Calculated properties

CCo2Mn6N (space group P4/mmm) was studied in PET-OMat-S (machine-learned potential) (remark: without LO-TO splitting), where its ω_max(Γ) equals 733 cm-1.
Within MACE-MPA-0 (machine-learned potential), CrTiSiN (space group R3m) (remark: without LO-TO splitting) is found to have an ω_max(Γ) of 347 cm-1.
Within optB88-vdW, hexagonal lanthanum oxysulfide (remark: doubtful: the differences between the cells may be largely numerical noise or rounding; without LO-TO splitting) is found to have an ω_max(Γ) of 395 cm-1.
Within PBE+D3(BJ), niobium disulphide (space group P-3m1) (remark: without LO-TO splitting) is found to have an ω_max(Γ) of 405 cm-1. Experiment gives NbS2 (3-layer polytype, R3m) a highest zone-centre phonon of 450 cm⁻¹ (Raman spectroscopy).
Within DFT-LDA, HSi3 (space group P-3m1) (+2% biaxial strain in the (0001) plane, other dimensions held) (remark: without LO-TO splitting) is found to have an ω_max(Γ) of 2156 cm-1.
Within GGA-PBEsol, a freestanding sheet of BrPPbSr (remark: without LO-TO splitting) is found to have an ω_max(Γ) of 277 cm-1.
GeO3Zr (space group Amm2) was studied in GGA-PBE (remark: without LO-TO splitting), where its ω_max(Γ) equals 599 cm-1.
Mg2HgSeTe2 (space group I-4m2) was studied in GGA-PBE (remark: without LO-TO splitting), where its ω_max(Γ) equals 285 cm-1.
NiPt2 (space group Fm-3m) was studied in EAM (force field) (remark: without LO-TO splitting), where its ω_max(Γ) equals 241 cm-1.
Within bond-order (force field), zinc-blende cadmium telluride (-1% biaxial strain in the (111) plane) (remark: without LO-TO splitting) is found to have an ω_max(Γ) of 187 cm-1. In the lab, unstrained CdTe (F-43m) shows a highest zone-centre phonon of 141 cm⁻¹ (Raman scattering).
Within MACE-MPA-0 (machine-learned potential), GaMgNaO3 (space group C2/c) (remark: without LO-TO splitting) is found to have an ω_max(Γ) of 700 cm-1.
stannic oxide (space group C2221) (on the lattice of TiO2) was studied in GGA-PBE (remark: without LO-TO splitting), where its ω_max(Γ) equals 885 cm-1. Experimentally, unstrained SnO2 (rutile, P42/mnm) has a highest zone-centre phonon of 777 cm⁻¹ (single crystal, B2g mode).
ordered Mg0.2Zn0.8O (space group R-3m) was studied in GGA-PBE (remark: without LO-TO splitting), where its ω_max(Γ) equals 568 cm-1.
Within SevenNet-l3i5 (machine-learned potential), HNaNb2O6 (space group R3) (remark: without LO-TO splitting) is found to have an ω_max(Γ) of 1316 cm-1.
Ge2Ru (space group Fm-3m) was studied in GGA-PBEsol (remark: without LO-TO splitting), where its ω_max(Γ) equals 167 cm-1.
indium monotelluride (space group Fm-3m) was studied in GGA-PBE (remark: without LO-TO splitting), where its ω_max(Γ) equals 77 cm-1.
Within SevenNet-l3i5 (machine-learned potential), alpha-lithia (+3.6% biaxial strain in the (001) plane, other dimensions held) (remark: without LO-TO splitting) is found to have an ω_max(Γ) of 491 cm-1. When unstrained Li2O (antifluorite, Fm-3m) is measured, the highest zone-centre phonon is 520 cm⁻¹ (powder, Raman spectroscopy).
AlInN5Sc3 (space group Cm) was studied in SevenNet-l3i5+D3(BJ) (machine-learned potential) (remark: without LO-TO splitting), where its ω_max(Γ) equals 649 cm-1.
Within GGA-PBEsol, rock-salt GeC (space group Fm-3m) (+1.5% biaxial strain in the (001) plane) (remark: without LO-TO splitting) is found to have an ω_max(Γ) of 301 cm-1.
Within GGA-PBEsol, L12 Ir3Sc (space group Pm-3m) (remark: without LO-TO splitting) is found to have an ω_max(Γ) of 264 cm-1.
copper indium sulfide (space group P3m1) (on the lattice of CuInSe2) was studied in DFT-LDA (remark: without LO-TO splitting), where its ω_max(Γ) equals 284 cm-1. Measurements on unstrained CuInS2 (I-42d) find a highest zone-centre phonon of 328 cm⁻¹ (infrared spectroscopy).
LaAlNb2O8 (space group Cm) was studied in MACE-MPA-0 (machine-learned potential) (remark: doubtful: it relaxed to a cell whose proportions differ from the given one's by over 8%; without LO-TO splitting), where its ω_max(Γ) equals 878 cm-1.
Within DFT-LDA, AgCu (space group P4/mmm) (remark: without LO-TO splitting) is found to have an ω_max(Γ) of 220 cm-1.
Within PET-MAD-S 1.6 (machine-learned potential), aluminum nitride (space group Fm-3m) (-1.6% biaxial strain in the (111) plane) (remark: without LO-TO splitting) is found to have an ω_max(Γ) of 490 cm-1. As measured, AlN (F-43m) has a highest zone-centre phonon of 646 cm⁻¹ (film, infrared spectroscopic ellipsometry).